Computed values

Calculations on SnPd5P in P4/mmm, no. 123 with PBEsol + SOC yield a plasma energy of 4.4 eV, a root mean square Fermi speed of 0.53 ×10⁶ m/s, a states of both spins at Fermi level of 0.41 per eV per atom, an electron phonon coupling lambda of 0.32, a transport electron phonon coupling of 0.34 and a phonon energy below which half of the transport coupling lies of 12 meV. In experiments on C4H4Li2O6 (Cc), the volume is 9.27 Å³/atom (120 K, diffraction). With r²SCAN+rVV10, we obtain for C4H4Li2O6 in Cc, no. 9 a volume of 8.9 Å³ per atom. With DFT (PBEsol), we obtain for Pt3Co2 in I4/mmm, no. 139 a resistivity at 300 K of 4.3 μΩ cm. With r²SCAN+rVV10, we obtain for SO3 in P21/c, no. 14 a percent change of axes for 1 percent of volume (a) of 0.36, a percent change of axes for 1 percent of volume (b) of 0.15 and a percent change of axes for 1 percent of volume (c) of 0.49. With r2SCAN meta-GGA, we obtain for IrZnSbO6 in P42nm, no. 102 (for T = 600 K) a frequency below which heat is carried (50%) of 77 cm-1 and a frequency below which heat is carried (90%) of 180 cm-1. Calculations on electrons in the conduction band of LaSi3N5 in P212121, no. 19 with r²SCAN + SOC yield a Seebeck coefficient at 600 K (doping 1e+18 per cm³) of -760 μV/K, a Seebeck coefficient at 600 K (doping 1e+19 per cm³) of -562 μV/K, a Seebeck coefficient at 600 K (doping 1e+20 per cm³) of -364 μV/K and a Seebeck coefficient at 600 K (doping 1e+21 per cm³) of -170 μV/K. With r²SCAN+U, we obtain for VLiO2 in C2/m, no. 12 (for T = 300 K) a lattice thermal conductivity of 11 W/(m K), an isotopically pure lattice thermal conductivity of 11 W/(m K), a lattice thermal conductivity in 100 nm grains of 8.7 W/(m K), a lattice thermal diffusivity of 3.1 mm²/s, an isochoric heat capacity of 3.52 MJ/(m³ K) and a heat capacity weighted anharmonic linewidth percent of frequency of 2.4. With r2SCAN meta-GGA, we obtain for Ag 3d core electrons in chalcopyrite GaAgSe2 (reference: silver, in space group 225) a binding energy from the valence band top of 367.46 eV, a binding energy shift of -0.84 eV, an initial state part of the shift of -1.74 eV and a screening part of the shift of 0.90 eV. With r²SCAN+U, we obtain for CaInMo2O8 in I-4 (remark: has imaginary modes) a most imaginary phonon frequency of -13 cm-1, a highest phonon frequency of 880 cm-1 and a highest longitudinal phonon frequency at gamma of 880 cm-1. With r2SCAN meta-GGA, we obtain for Sr4O4Se3 in Pm, no. 6 (remark: signs depend on the cell's orientation) an ions' part of the Pockels coefficient (r42) of -1.27 pm/V, an ions' part of the Pockels coefficient (r11) of -1.83 pm/V, an ions' part of the Pockels coefficient (r23) of 0.00 pm/V, an ions' part of the Pockels coefficient (r13) of 0.46 pm/V, an ions' part of the Pockels coefficient (r33) of 0.25 pm/V and an ions' part of the Pockels coefficient (r51) of -0.50 pm/V. Calculations on Al2NiY in Cmcm, no. 63 with r2SCAN meta-GGA yield a highest mode slope of 4.5 cm-1/GPa, a highest mode Gruneisen parameter of 1.18, a least Gruneisen parameter of modes from 50 cm-1 of 0.64 and a bulk modulus of 95 GPa. Calculations on GdBiO4 in P21/c with r2SCAN meta-GGA yield a net magnetic moment of 0.00 μB per atom. Calculations on RbCs2F3 in I4/mmm, no. 139 with r2SCAN meta-GGA yield a rms displacement along one axis at 0 K (Cs) of 0.048 Å, a rms displacement along one axis at 0 K (Rb) of 0.056 Å and a rms displacement along one axis at 0 K (F) of 0.081 Å. Calculations on perovskite ScCeO3 with r²SCAN+U yield an energy above hull of 0.0 meV/atom and a density of 5.89 g/cm³. Calculations on CaMg2TeO6 in R3 (at 600 K) with r2SCAN meta-GGA yield a frequency below which heat is carried (50%) of 76 cm-1 and a frequency below which heat is carried (90%) of 199 cm-1. Calculations on ErSeI in Pmmn with r²SCAN+rVV10 yield a rms displacement along one axis at 0 K (Er) of 0.036 Å, a rms displacement along one axis at 0 K (Se) of 0.043 Å and a rms displacement along one axis at 0 K (I) of 0.047 Å.